First-principles data

formula, symmetry, theory, remark, result, experiment
VNa₃H₆, "P2₁/c, #14", r²SCAN+rVV10, the magnetic order is undecided, "site magnetic moment (max.) 1.29 μB; volume magnetization μ0M 0.20 T; lowest energy among non-FM spin configurations, referenced to FM 1 meV per magnetic atom", -
Eu3Dy2Si3, P63/mcm, DFT-r2SCAN, 4f moments left out; the magnetic order is undecided, "site magnetic moment (max.) 6.79 μB; volume magnetization μ0M 0.00 T; magnitude of the spin polarisation of the Fermi-level density of states 0.00 %; lowest energy among non-FM spin configurations, referenced to FM -3 meV per magnetic atom", -
Mn₃VTiZr, "P6₃mc, #186", DFT-r2SCAN, -, site magnetic moment (max.) 2.71 μB; volume magnetization μ0M 0.43 T; magnitude of the spin polarisation of the Fermi-level density of states 17 %, -
GaCr₁₅, "Pm-3m, #221", DFT-r2SCAN, -, site magnetic moment (max.) 2.56 μB; volume magnetization μ0M 0.17 T; magnitude of the spin polarisation of the Fermi-level density of states 30 %, -
Cu5TeS4, P-3m1, HSE06+D3, -, site magnetic moment (max.) 0.07 μB; volume magnetization μ0M 0.01 T, -
Ti₁₅MnC₁₅H, "R-3m, #166", DFT-r2SCAN, -, "site magnetic moment (max.) 2.53 μB; volume magnetization μ0M 0.10 T; magnitude of the spin polarisation of the Fermi-level density of states 5 %; lowest energy among non-FM spin configurations, referenced to FM 17 meV per magnetic atom", -
U₂BaO₆, "Pbcn, #60", r²SCAN+U, -, "site magnetic moment (max.) 0.82 μB; volume magnetization μ0M 0.00 T; lowest energy among non-FM spin configurations, referenced to FM -4 meV per magnetic atom", -
Fe₄S₃, "P-1, #2", r²SCAN+rVV10, -, "site magnetic moment (max.) 2.97 μB; volume magnetization μ0M 0.00 T; lowest energy among non-FM spin configurations, referenced to FM -80 meV per magnetic atom", -
Ag3NiNbO5, P-1, r²SCAN+U, the magnetic order is undecided, "site magnetic moment (max.) 1.68 μB; volume magnetization μ0M 0.00 T; lowest energy among non-FM spin configurations, referenced to FM -1 meV per magnetic atom", -
Pd₅Ni₃Se₂, "P1, #1", DFT-r2SCAN, the magnetic order is undecided, "site magnetic moment (max.) 0.16 μB; volume magnetization μ0M 0.04 T; magnitude of the spin polarisation of the Fermi-level density of states 11 %; lowest energy among non-FM spin configurations, referenced to FM 0.0 meV per magnetic atom", -
ThVO4, I41/a, DFT-HSE06, the magnetic order is undecided, "site magnetic moment (max.) 0.74 μB; volume magnetization μ0M 0.15 T; lowest energy among non-FM spin configurations, referenced to FM 0.0 meV per magnetic atom", -
Fe6InRh5O18, P3, r²SCAN+U, the magnetic order is undecided, "site magnetic moment (max.) 3.92 μB; volume magnetization μ0M 0.37 T; lowest energy among non-FM spin configurations, referenced to FM -106 meV per magnetic atom", -
TiMnN₂, "Pna2₁, #33", DFT-r2SCAN, -, "site magnetic moment (max.) 3.72 μB; volume magnetization μ0M 0.00 T; lowest energy among non-FM spin configurations, referenced to FM -197 meV per magnetic atom", -
NdRu2O5, Pnma, DFT-HSE06, 4f moments left out, "site magnetic moment (max.) 1.02 μB; volume magnetization μ0M 0.00 T; lowest energy among non-FM spin configurations, referenced to FM -7 meV per magnetic atom", -
RuBa₃O₅, "C2/m, #12", DFT-r2SCAN, the magnetic order is undecided, "site magnetic moment (max.) 1.15 μB; volume magnetization μ0M 0.16 T; magnitude of the spin polarisation of the Fermi-level density of states 100 %; lowest energy among non-FM spin configurations, referenced to FM 0.0 meV per magnetic atom", -
RuBiO₅, "P2₁, #4", r²SCAN+rVV10, -, "site magnetic moment (max.) 0.28 μB; volume magnetization μ0M 0.00 T; lowest energy among non-FM spin configurations, referenced to FM -32 meV per magnetic atom", -
Li₇O₂, "I4/mmm, #139", DFT-r2SCAN, the magnetic order is undecided, site magnetic moment (max.) 0.05 μB; volume magnetization μ0M 0.11 T; magnitude of the spin polarisation of the Fermi-level density of states 100 %, -
Nb₇Ta₈CrS₈, "P4mm, #99", r²SCAN+rVV10, -, "site magnetic moment (max.) 3.15 μB; volume magnetization μ0M 0.00 T; magnitude of the spin polarisation of the Fermi-level density of states 0.00 %; lowest energy among non-FM spin configurations, referenced to FM -17.7 meV per magnetic atom", -
cubic Laves phase YCo2, Fd-3m, DFT-r2SCAN, -, "site magnetic moment (max.) 1.47 μB; volume magnetization μ0M 0.50 T; magnitude of the spin polarisation of the Fermi-level density of states 75 %; lowest energy among non-FM spin configurations, referenced to FM 35 meV per magnetic atom", "YCo2 (amorphous): saturation moment per atom = 1.07 μB (per Co atom, extrapolated to 0 K)"
Cu2FeSc2RhO7, R3m, r²SCAN+U, -, "site magnetic moment (max.) 3.75 μB; volume magnetization μ0M 0.00 T; lowest energy among non-FM spin configurations, referenced to FM -260 meV per magnetic atom", -
Bi2FeTe5, P1, r²SCAN+rVV10, -, "site magnetic moment (max.) 3.11 μB; volume magnetization μ0M 0.00 T; lowest energy among non-FM spin configurations, referenced to FM -240 meV per magnetic atom", -
Mn₃La₅N₈, "Cmcm, #63", DFT-r2SCAN, -, "site magnetic moment (max.) 2.95 μB; volume magnetization μ0M 0.00 T; lowest energy among non-FM spin configurations, referenced to FM -169 meV per magnetic atom", -
Hf₄La₃N₃, "P-3, #147", DFT-r2SCAN, -, site magnetic moment (max.) 0.13 μB; volume magnetization μ0M 0.03 T; magnitude of the spin polarisation of the Fermi-level density of states 3 %, -
Rh₃CrO₆, "P2/c, #13", r²SCAN+U, -, "site magnetic moment (max.) 2.42 μB; volume magnetization μ0M 0.00 T; lowest energy among non-FM spin configurations, referenced to FM -20 meV per magnetic atom", -
MnYTe₃, "P4/nmm, #129", r²SCAN+rVV10, -, "site magnetic moment (max.) 4.22 μB; volume magnetization μ0M 0.00 T; magnitude of the spin polarisation of the Fermi-level density of states 0.00 %; lowest energy among non-FM spin configurations, referenced to FM -353 meV per magnetic atom", -
Mn₃WC, "Pm-3m, #221", DFT-r2SCAN, -, "site magnetic moment (max.) 1.96 μB; volume magnetization μ0M 0.00 T; magnitude of the spin polarisation of the Fermi-level density of states 21 %; lowest energy among non-FM spin configurations, referenced to FM -107 meV per magnetic atom", -
Cr3Te4, C2/m, DFT-r2SCAN, -, "site magnetic moment (max.) 3.57 μB; volume magnetization μ0M 0.66 T; magnitude of the spin polarisation of the Fermi-level density of states 99 %; lowest energy among non-FM spin configurations, referenced to FM 30 meV per magnetic atom", "ordered moment = 2.68 μB (monoclinic, single crystal, for Cr, 3 K, field-dependent magnetization M(H)), saturation moment per atom = 0.986 μB (monoclinic)"
V₆HfScSr₈O₂₄, "Pm-3m, #221", DFT-r2SCAN, -, "site magnetic moment (max.) 0.73 μB; volume magnetization μ0M 0.12 T; magnitude of the spin polarisation of the Fermi-level density of states 100 %; lowest energy among non-FM spin configurations, referenced to FM 8 meV per magnetic atom", -
Ca₅CAs₂, "Cmcm, #63", DFT-r2SCAN, the magnetic order is undecided, site magnetic moment (max.) 0.06 μB; volume magnetization μ0M 0.01 T; magnitude of the spin polarisation of the Fermi-level density of states 8 %, -
Ni₂₀Co₃B₆, "Fm-3m, #225", DFT-r2SCAN, -, "site magnetic moment (max.) 2.23 μB; volume magnetization μ0M 0.00 T; magnitude of the spin polarisation of the Fermi-level density of states 0.00 %; lowest energy among non-FM spin configurations, referenced to FM -58 meV per magnetic atom", -
U₃N₅, "P2₁/c, #14", DFT-r2SCAN, -, "site magnetic moment (max.) 0.94 μB; lowest energy among non-FM spin configurations, referenced to FM 5 meV per magnetic atom", -
Mn3InAl5, Cmcm, DFT-r2SCAN, the magnetic order is undecided, "site magnetic moment (max.) 3.15 μB; volume magnetization μ0M 0.00 T; magnitude of the spin polarisation of the Fermi-level density of states 0.00 %; lowest energy among non-FM spin configurations, referenced to FM -24 meV per magnetic atom", -